{"formula": "trigonal ZnMg₂O₃", "sg": "P-3m1", "xc": "SevenNet-l3i5 (machine-learned potential)", "shear modulus (Hill average) [GPa]": 77.20, "Young's modulus (Hill average) [GPa]": 197.8, "elastic constant C11 [GPa]": 275.1, "elastic constant C12 [GPa]": 96.17, "elastic constant C13 [GPa]": 82.30, "elastic constant C33 [GPa]": 281.5}
{"formula": "hexagonal Ti₂ScB₆", "sg": "P6/mmm", "case": "with the lattice vectors of ScV₂B₆", "xc": "HSE06", "calculated band gap [eV]": 0.00}
{"formula": "cubic Ru₃Ti", "sg": "Pm-3m", "xc": "MS-PBEl", "density of states within about 0.2 eV of the Fermi level [states/eV per atom]": 1.149, "mean Fermi velocity [10⁵ m/s]": 4.431}
{"formula": "monoclinic C₃₈H₂₂", "sg": "P2₁/c", "case": "at p = 0.5 GPa", "observed": "C38H22 (P21/c) at ambient pressure: volume = 10.64 Å³/atom (173 K, diffraction)", "xc": "rVV10", "volume [Å³ per atom]": 9.9}
{"formula": "cubic AlFe", "sg": "Pm-3m", "xc": "PBEsol", "net moment [μB per atom]": 0.34}
{"formula": "beta-MnO₂", "case": "under biaxial strain of -0.75% in the (001) plane", "observed": "unstrained MnO2 (P42/mnm): volume = 9.21 Å³/atom (diffraction)", "xc": "r2SCAN", "volume [Å³ per atom]": 9.1}
{"formula": "monoclinic Fe₃MoB₄", "sg": "Pm", "xc": "r2SCAN", "net moment [μB per atom]": 0.90}
{"formula": "tetragonal TiSr₂O₃F₂", "sg": "P4/nmm", "xc": "r2SCAN", "volume [Å³ per atom]": 14.1}
{"formula": "tetragonal W₂Nb₃", "sg": "I4/mmm", "xc": "PET-MAD-S 1.6 (machine-learned potential)", "volume [Å³ per atom]": 17.3}
{"formula": "monoclinic Y₃MgLi₂S₆", "sg": "C2/m", "xc": "r2SCAN", "volume [Å³ per atom]": 19.9}
{"formula": "orthorhombic RuTiSi", "sg": "Pnma", "case": "under biaxial strain of -3% in the (001) plane", "xc": "CHGNet 0.3.0 (machine-learned potential)", "energy relative to the unstrained cell [meV/atom]": 4.720, "mean in-plane stress, positive in tension [GPa]": -1.317}
{"formula": "orthorhombic Ni₂S₂ClI", "sg": "Pmm2", "xc": "SCAN+rVV10", "remark": "doubtful: it includes the strain energy of another functional's geometry", "energy of formation [eV per atom]": -0.52}
{"formula": "orthorhombic WTi₃O₈", "sg": "Immm", "xc": "PBEsol", "density of states within about 0.4 eV of the Fermi level [states/eV per atom]": 0.524, "spin polarisation near the Fermi level [%]": 7.57, "largest spin moment on one atom [μB]": 0.119}
{"formula": "AuSnSb", "sg": "P4/nmm", "xc": "revTPSS", "remark": "doubtful", "density of states within about 0.4 eV of the Fermi level [states/eV per atom]": 0.332}
{"formula": "VCo2Sn", "sg": "Fm-3m", "xc": "LDA", "remark": "doubtful: it includes the strain energy of another functional's geometry", "energy of formation [eV per atom]": -0.06}
{"formula": "monoclinic VTiNa₄F₁₀", "sg": "C2/m", "xc": "MACE-MPA-0 (machine-learned potential)", "lowest optical phonon at the zone centre (negative if imaginary) [cm⁻¹]": 49.22}
{"formula": "Pb3Ge3S2Se4", "sg": "P-3m1", "xc": "LDA", "volume [Å³ per atom]": 24.0}
{"formula": "cubic SrCl₂", "xc": "vdW-DF3-opt1", "energy relative to the P63/mmc structure [meV/atom]": -133.8}
{"formula": "CrMn2Cl6", "sg": "C2/m", "xc": "PET-OMat-S (machine-learned potential)", "remark": "doubtful: it includes the strain energy of another functional's geometry", "energy of formation [eV per atom]": -1.21}
{"formula": "orthorhombic RhZnSi₂", "sg": "Pmmn", "xc": "r2SCAN", "density of states within about 0.2 eV of the Fermi level [states/eV per atom]": 0.281}
{"formula": "hexagonal MnCsBr₃", "sg": "P6₃/mmc", "observed": "volume = 32.76 Å³/atom (diffraction)", "xc": "BEEF-vdW", "remark": "not the ground state", "volume [Å³ per atom]": 36.1}
{"formula": "rhombohedral Bi₂Cu₃KRb₂", "sg": "R-3m", "case": "with the lattice vectors of Rb₂KCu₃Sb₂", "xc": "r2SCAN", "onset of strong absorption (10 per μm) [eV]": 1.884, "reflectance at 589 nm [%]": 39.14, "refractive index at 589 nm": 4.056, "extinction coefficient at 589 nm": 1.045, "refractive index at 193 nm": 1.115, "extinction coefficient at 193 nm": 1.449}
{"formula": "rhombohedral TiFe₂NiO₆", "sg": "R3", "xc": "PBEsol", "remark": "without LO-TO splitting", "top optical phonon [cm⁻¹]": 604}
{"formula": "monoclinic MoVPtSe₆", "sg": "Cm", "xc": "r2SCAN+rVV10", "lattice constant a [Å]": 13.09, "lattice constant b [Å]": 3.440, "lattice constant c [Å]": 8.483, "density [g/cm³]": 7.354, "mean distance to the nearest neighbour [Å]": 2.485, "β of the conventional cell [°]": 105.3}